Zn3In2S6 in P3m1 by HSE06 → theoretical E_g 0.80 eV; vs experiment: band gap 2.74 eV (powder, diffuse reflectance)
Ca1 Ga2 Te4 in I-4 by HSE06 → theoretical E_g 2.29 eV